FeSe, atomically thin sheet, uniaxially strained by +1% along a shortest lattice vector by MACE-MPA-0 (machine-learned potential) → softest optical mode frequency at q = 0 (negative if unstable) 105.3 1/cm
W3MoSe8 (Imm2, #44), (010) in-plane biaxial strain of -0.8% by GFN1-xTB (tight binding) → volume per atom 18.8 Å³/atom
Ir5Sn7 (I4mm) by RPBE (remark: doubtful: it includes the strain energy of another functional's geometry) → formation energy from the elements -0.21 eV atom⁻¹
BiSbS3 (C2, #5), under biaxial strain of +3.6% in the (100) plane, other dimensions fixed by GGA-PBE → average nearest-neighbour interatomic distance 2.536 Å, shortest Bi–X distance (X in the first shell) 2.611 Å, largest Bi–ligand distance in the first coordination shell 2.638 Å
Ga3AlO6 (R3, #146), (0001) in-plane biaxial strain of +2% by GGA-PBE → E_strained − E_unstrained 10.25 meV per atom, mean in-plane normal stress in the tension-positive convention 8.751 GPa
SiO2 (Ima2, #46) by GGA-PBEsol → largest O–ligand distance in the first coordination shell 1.624 Å
RbZrBr3 (P6_3/mmc, #194) by PET-OMat-S (machine-learned potential) → bulk modulus B 17 GPa
CdZn2Te3 (P3m1, #156), +2% [1-100] uniaxial strain, lateral dimensions fixed by HSE06@PBE → calculated lowest direct bandgap 1.366 eV
LaAlSc2O6 (P-3m1, #164) by SevenNet-0 (machine-learned potential) → formation energy from the elements -3.11 eV atom⁻¹
AlB5N6 (R32, #155), (0001) in-plane biaxial strain of -1% by GFN1-xTB (tight binding) → volume per atom 10.1 Å³/atom
CdHgZnS3 (P3m1), -3.6% biaxial strain in the (0001) plane by GGA-PBEsol → softest optical mode frequency at q = 0 (negative if unstable) 24.48 1/cm
Ni2NCl (P-4m2, #115) by GGA-PBEsol → volume per atom 12.4 Å³/atom
alpha-Sn, +1.6% [001] uniaxial strain by GFN1-xTB (tight binding) → volume per atom 34.5 Å³/atom [experimental value: unstrained Sn (Fd-3m): volume 34.19 Å³/atom (diffraction)]
HfSn3S8 (R-3m, #166) by GGA-PBE → volume per atom 24.3 Å³/atom
CdHgS2 (Cm, #8) by r²SCAN → unit-cell edge length a 15.43 Å, cell length b 4.188 Å, length of lattice vector c 7.232 Å, D_calc 6.063 g/cm³, average nearest-neighbour interatomic distance 2.553 Å, lattice angle β of the conventional cell 117.8 degrees
Y4S5O (Cm), on the lattice of La4S5O by GGA-PBE → average nearest-neighbour interatomic distance 2.626 Å, d_avg (Y site to first-shell neighbours) 2.824 Å